DFT (r2SCAN) run on ordered W0.8Mo0.2 (Fmmm, No. 69), uniaxial strain ∥ [010]: +2.4% finished: average volume per atom = 16 Å³ per atom
DFT (r2SCAN) run on stannite Cu2HgSnS4, uniaxial strain ∥ [110]: -2% finished: average volume per atom = 21 Å³ per atom
rigid-ion Morse (force field) run on post-perovskite MgGeO3 (Cmcm), -1% biaxial strain in the (100) plane finished: average volume per atom = 9 Å³ per atom [experimental value: unstrained MgGeO3 (C2/c): volume = 10.88 Å³/atom (293 K, diffraction)]
HISS run on Cd4STeSe2 (Pc, No. 7) finished: average volume per atom = 29 Å³ per atom